Calculated properties

LDA gives a 2D form of SrZrTe6 (Amm2, orthorhombic) (2 layers thick) a density of states within about 0.2 eV of the Fermi energy of 0.363 states/eV per atom. optB88-vdW predicts that a 2D form of Hf3SSe5 (R3, rhombohedral) (2 layers thick) has an E_vac − E_VBM of 5.99 eV. PW91 predicts that a (001) film of TiSi2 (about 9 Å thick, with Zr for the outermost Ti) has a vacuum work function of 3.46 eV. PBE predicts that a (111) film of Fe (about 12 Å thick, with Mo for the outermost Fe) (remark: doubtful) has a vacuum work function of 3.57 eV. LDA gives FeB-type LaSi (Pnma) a lattice parameter along the a axis of 8.310 Å, a unit-cell edge length b of 3.933 Å and a c-axis lattice parameter of 5.947 Å. In the lab, it shows a = 8.392, b = 3.999, c = 6.062 Å (X-ray diffraction, on the paper's own axes). PBEsol gives the (100) facet of HfWO4 (Cmmm, orthorhombic) (d_slab = 6.8 Å) a calculated E_gap of 0.00 eV. r²SCAN gives VTiSi4 (C2/m) a ΔH_f of -0.40 eV atom⁻¹. optB86b-vdW predicts that Tl3AsSe4 (I-43m, cubic) has a calculated E_gap of 0.17 eV.